Computed values

MgIr2Ga2 (space group P4/mbm), at 1.5 GPa
functional: PBEsol
volume: 15 Å3/atom

Al2Ga5P3Sb4 (space group R3m, rhombohedral)
functional: vdW-DF2
volume: 28 Å3/atom

Mg2STe (space group Cm, monoclinic)
functional: PBEsol
remark: doubtful: it relaxed to a cell whose proportions differ from the given one's by over 8%
volume: 28 Å3/atom

Ru2Ir3Ag3 (space group Pmm2)
functional: SevenNet-l3i5 (machine-learned potential)
volume: 15 Å3/atom

BrCl5Cs2KW (space group I4mm, tetragonal)
functional: r2SCAN
volume: 32 Å3/atom

RuH3 (space group Pm-3m)
functional: MACE-MPA-0 (machine-learned potential)
volume: 6 Å3/atom

Mg2BeZn2Te5 (space group I-4m2), -0.8% uniaxial strain along [110]
functional: MS0
volume: 29 Å3/atom

4H-Ag, uniaxially strained by +1% along [11-20]
functional: OFR2
volume: 17 Å3/atom
measured: unstrained Ag (P63/mmc): volume 18.04 Å³/atom (diffraction)

Ge5SSe2Te2 (space group R-3m, rhombohedral), under 2 GPa pressure
functional: MACE-MPA-0 (machine-learned potential)
volume: 23 Å3/atom

BaTa2Se2S4 (space group Cm)
functional: MACE-MPA-0 (machine-learned potential)
volume: 28 Å3/atom

AgCl6RbSi (space group P312, trigonal), under 4 GPa pressure
functional: PBEsol
volume: 24 Å3/atom

Ba2Hf3O9Sr (space group P4/mmm, tetragonal), under 3 GPa pressure
functional: CHGNet 0.3.0 (machine-learned potential)
volume: 14 Å3/atom

CHo2N2O2 (space group P-3m1, trigonal), under 5 GPa pressure
functional: SevenNet-0 (machine-learned potential)
volume: 13 Å3/atom

S2Se4SnZr2 (space group P3m1, trigonal)
functional: rVV10
volume: 25 Å3/atom

MoS8TiW2 (space group P3m1, trigonal)
functional: r²SCAN+rVV10
volume: 18 Å3/atom

Se2W (space group P-6m2, hexagonal), under 2 GPa pressure
functional: LDA
volume: 21 Å3/atom
measured: Se2W (P63/mmc) at ambient pressure: volume 20.26 Å³/atom (diffraction)

Cs3FPo (space group Pm-3m, cubic)
functional: r2SCAN
volume: 41 Å3/atom

AgAu2Sc3 (space group P4/mmm, tetragonal)
functional: MACE-MPA-0 (machine-learned potential)
volume: 20 Å3/atom

CoPt3 (space group P4/nmm, tetragonal)
functional: SevenNet-0 (machine-learned potential)
volume: 15 Å3/atom
measured: CoPt3 (Pm-3m): volume 14.06 Å³/atom (diffraction)

HfRb4Se4 (space group I-42m, tetragonal), under biaxial strain of +2.25% in the (001) plane
functional: HSE06
volume: 53 Å3/atom

AlGaIr4Mn2 (space group P4/mmm, tetragonal)
functional: PBEsol
volume: 14 Å3/atom

B6P5Sb (space group Cm, monoclinic)
functional: PBEsol
volume: 13 Å3/atom

CH7N7O4 (space group Pc, monoclinic), under biaxial strain of +3.6% in the (001) plane
functional: r²SCAN+D4
volume: 9 Å3/atom
measured: unstrained CH7N7O4 (Pc): volume 9.59 Å³/atom (293 K, diffraction)

Sr3Ca3Zn2 (space group Pmma)
functional: r2SCAN
volume: 38 Å3/atom

Co8In3Mn4Zn (space group Pm-3m, cubic)
functional: PBEsol
volume: 12 Å3/atom

ScTi4Ga5 (space group P4/mmm)
functional: PBEsol
volume: 16 Å3/atom

B6Hf2Nb (space group P6/mmm, hexagonal)
functional: SCAN
volume: 10 Å3/atom

PTa (space group P6_3mc, hexagonal)
functional: r2SCAN
volume: 20 Å3/atom

Ba4NiSbO8 (space group Cmmm)
functional: r2SCAN
volume: 16 Å3/atom

As3Ga7N3Sb (space group Imm2, orthorhombic), uniaxially strained by +2% along [100]
functional: PBEsol
volume: 18 Å3/atom

Al8IrNi2PtRh4 (space group Imm2, orthorhombic), uniaxially strained by -1.5% along [001]
functional: r2SCAN
volume: 13 Å3/atom

AlCu2Rh (space group Pmm2, orthorhombic), under biaxial strain of -3% in the (001) plane
functional: r2SCAN
volume: 12 Å3/atom